Simulation summary

LDA gives NiHg (Pm-3m, No. 221) (compare: mixture) a volume V calculated within the local density approximation (LDA) of 14.25 Å³/atom and a LDA-calculated formation enthalpy ΔHf at 0 K of 0.094 eV per atom. When NiHg (P4/mmm) is measured, the volume is 13.99 Å³/atom (diffraction).